## As1 F4 O4 P3 (P1)
r2SCAN+D3(BJ) results
lattice constant a: 5.258 Å
lattice constant b: 6.392 Å
lattice constant c: 6.617 Å
density: 2.689 g/cm³
mean distance to the nearest neighbour: 1.631 Å

## Ni2P (Fm-3m)
DFT (LDA) results
density of states within about 0.2 eV of the Fermi level: 0.759 states/eV per atom
mean Fermi velocity: 4.799 10⁵ m/s

## Al1 Lu1 (Pm-3m), +1.6% [001] uniaxial strain
SevenNet-l3i5 (machine-learned potential) results
volume: 21.8 Å³ per atom

## GaPO2Se2 (P1)
DFT (r2SCAN) results
lowest optical phonon at the zone centre (negative if imaginary): 70.18 cm⁻¹
mean electronic relative permittivity: 4.238
long-wavelength refractive index (mean over directions): 2.059

## Bi2 Se3 (P2<sub>1</sub>/m), (100) biaxial strain, ε = -1.5%
DFT (r2SCAN) results
energy relative to the unstrained cell: 2.874 meV/atom
mean in-plane stress, positive in tension: -0.969 GPa

## Cu1 Ga2 Li1 Se4 (I-42m), +1% [100] uniaxial strain
PET-OMAD-S (machine-learned potential) results
remark: without LO-TO splitting
highest zone-center phonon frequency: 386 cm⁻¹

## IrCu4Al3 (P3m1)
DFT (PBEsol) results
volume: 13.2 Å³ per atom

## Ba3 O9 Y4 (R3)
DFT (r2SCAN) results
lattice constant a: 6.096 Å
lattice constant c: 25.44 Å
density: 5.546 g/cm³
mean distance to the nearest neighbour: 2.311 Å
mean distance from Y to its 6 nearest neighbours: 2.286 Å
observed: a = 6.11, c = 25.187 Å (293 K, X-ray and neutron powder diffraction)

## CsRbMg2P2 (P4mm)
PBEsol+D3(BJ) results
calculated smallest direct gap: 1.478 eV

## Mo1 Ta8 W3 (Immm)
HISS results
density of states within about 0.4 eV of the Fermi level: 0.749 states/eV per atom

## TiPdAl5 (P4/mmm)
DFT (LDA) results
remark: doubtful: it includes the strain energy of another functional's geometry
formation energy: -0.47 eV per atom

## Nb4 Ti1 (Fmmm)
hybrid DFT (HSE06) results
density of states within about 0.4 eV of the Fermi level: 1.148 states/eV per atom